Calculated properties

formula, symmetry, case, functional, remark, result, expt.
tetragonal La-Ir-Pd-Al compound La2Ir3PdAl4, P-4m2, "Au substituting for Pd (Au(Pd)), 1-in-4 replacement", TM, doubtful: it includes the strain energy of another functional's geometry, energy of substitution 0.66 eV, -
orthorhombic Cl2CoH6N2, Imma, -, PBEsol, -, unit-cell edge length a 7.149 Å; lattice parameter b 7.697 Å; c-axis length 7.683 Å, "a = 7.403, b = 7.991, c = 8 Å (diffraction, on the paper's own axes)"
Ir7Rh3, C2/m, "(010) surface, 5.7 Å film", r²SCAN+SOC, -, average DOS within approximately ±0.2 eV of the Fermi level 1.284 states/eV per atom, -
tetragonal Sc-Cu-Zn compound Sc5CuZn4, P4/mmm, "(101) surface, film thickness 9.6 Å", HSE06, doubtful: it includes the strain energy of another functional's geometry, specific surface energy 1.62 J m-2, -
trigonal hafnium niobium indium carbide HfNbInC, P-3m1, -, PBEsol, -, bulk modulus B0 156 GPa, -
Y3Ag2Al7, R-3m, -, r²SCAN+D3(BJ)+SOC, -, average DOS within approximately ±0.4 eV of the Fermi level 0.340 states/eV per atom, -
tetragonal AsBaHMg, P4/nmm, -, BEEF-vdW, -, reciprocal of the direction-averaged inverse hole effective mass 0.604 m_0; polycrystalline shear modulus in the Voigt-Reuss-Hill approximation 24.52 GPa; E_VRH 59.56 GPa; stiffness matrix element C11 86.26 GPa; stiffness matrix element C12 10.91 GPa, -
orthorhombic copper zinc tin oxide Cu2ZnSnO4, Pmm2, "In substituting for Cu (In(Cu)) (site 1 of 2), 1-in-8 replacement", rVV10, "doubtful: the cells may differ in a second way, such as a distortion that only some of them made, so their differences needn't come from the stated change", average DOS within approximately ±0.4 eV of the Fermi level 0.284 states/eV per atom, -
SnGeSi4, P-3m1, "neutral Si-on-Sn antisite, 36-atom cell", rev-vdW-DF2, -, average DOS within approximately ±0.4 eV of the Fermi level 0.079 states/eV per atom, -
monoclinic Sb5SeY6, C2/m, "(010) surface, film thickness 12.8 Å", HSE06, -, average DOS within approximately ±0.2 eV of the Fermi level 0.226 states/eV per atom, -
BaSrAl2, Cmcm, "(110) surface, 8.8 Å film", r²SCAN, doubtful: it includes the strain energy of another functional's geometry, specific surface energy 0.67 J m-2, -
rhombohedral zirconium titanium molybdenum carbide Zr2TiMoC4, R3m, "Ge substituting for C (Ge(C)) (next to 3 Mo and 3 Zr), 1-in-16 replacement", r²SCAN, "doubtful: the cell, or its vacuum, may be too small for this result", energy of substitution 1.89 eV, -